{"compound": "MgZn3O4", "space_group": "Amm2", "system": "(010) surface, 11.9 Å film", "method": "GGA-PBE", "valence band maximum below the vacuum level [eV]": 5.89}
{"compound": "orthorhombic GaAlP2", "space_group": "#26", "system": "(010) surface, 20.2 Å thick", "method": "PBE+SOC", "valence band maximum below the vacuum level [eV]": 5.46}
{"compound": "ZnO", "space_group": "F-43m", "system": "(110) surface, 6.4 Å film", "method": "r2SCAN meta-GGA", "valence band maximum below the vacuum level [eV]": 6.09, "experimental value": "ZnO (P63mc): ionisation energy = 7.92 eV"}
{"compound": "alpha-quartz GeO2", "space_group": "P3121", "system": "(0001) surface, 9.6 Å film", "method": "PBE0@PBE", "valence band maximum below the vacuum level [eV]": 10.05}
{"compound": "monoclinic W3MoS6Se2", "space_group": "#8", "system": "nanosheet, 2L", "method": "optB88-vdW", "remark": "doubtful", "valence band maximum below the vacuum level [eV]": 5.17}
{"compound": "WTeSe", "space_group": "C2/m", "system": "sheet, 2 layers", "method": "DFT-LDA", "valence band maximum below the vacuum level [eV]": 5.00}
{"compound": "CdMnBr4", "system": "nanosheet", "method": "GGA-PBE", "valence band maximum below the vacuum level [eV]": 5.91}
{"compound": "tetragonal MgPbO2", "space_group": "#129", "system": "(100) surface, 4.0 Å thick", "method": "LAK", "valence band maximum below the vacuum level [eV]": 4.86}
{"compound": "1T-PtSe2", "space_group": "#164", "system": "nanosheet, 2L", "method": "GGA-PBE", "valence band maximum below the vacuum level [eV]": 4.83}
{"compound": "trigonal MoSSe", "space_group": "#164", "system": "nanosheet, 3L", "method": "HSE03", "remark": "doubtful", "valence band maximum below the vacuum level [eV]": 4.90}
{"compound": "Si3H", "system": "neutral vacant hydrogen site in a sheet, 32-atom supercell", "method": "GGA-PBEsol", "valence band maximum below the vacuum level [eV]": 4.62}
{"compound": "trigonal YScAlN3", "space_group": "#156", "system": "(11-20) surface, 4.7 Å thick", "method": "GGA-PBEsol", "valence band maximum below the vacuum level [eV]": 3.45}
{"compound": "Hf2ZrS6", "system": "sheet", "method": "GGA-PBE", "valence band maximum below the vacuum level [eV]": 6.23}
{"compound": "rutile TiO2", "space_group": "#136", "system": "(110) surface, 13.1 Å thick", "method": "GGA-PBE", "valence band maximum below the vacuum level [eV]": 7.36, "experimental value": "ionisation energy = 8 eV ((110) face)"}
{"compound": "α-quartz SiO2", "space_group": "#152", "system": "(10-10) surface, 7.2 Å thick", "method": "GGA-PBE", "valence band maximum below the vacuum level [eV]": 7.46, "experimental value": "SiO2 (amorphous): ionisation energy = 9.4 eV"}
{"compound": "hexagonal LiO", "space_group": "P63/mmc", "system": "(11-20) surface, 7.9 Å film", "method": "DFT-LDA", "valence band maximum below the vacuum level [eV]": 4.83}